InTe (Fm-3m) by PBEsol => shear modulus 17 GPa, Young's modulus 45 GPa
Al<sub>2</sub>Cu<sub>15</sub>La<sub>2</sub> (R-3m) by isotropic Eliashberg theory in PBEsol => superconducting temperature by isotropic Eliashberg theory 0.8 K
BeP<sub>2</sub>N<sub>4</sub> (R-3) by G₀W₀@r²SCAN => electrons' onset of fast impact ionisation by G0W0 10.73 eV, computed band gap by G0W0, as the ionisation rates use it 6.42 eV, holes' onset of fast impact ionisation by G0W0 10.3 eV, lifetime of electrons 15 eV above the conduction bottom by G0W0 2.04 fs
GaAuMg (P-62m) by r²SCAN+rVV10 => volume 17 Å³/atom [experiment: volume = 17.62 Å³/atom (296 K, diffraction)]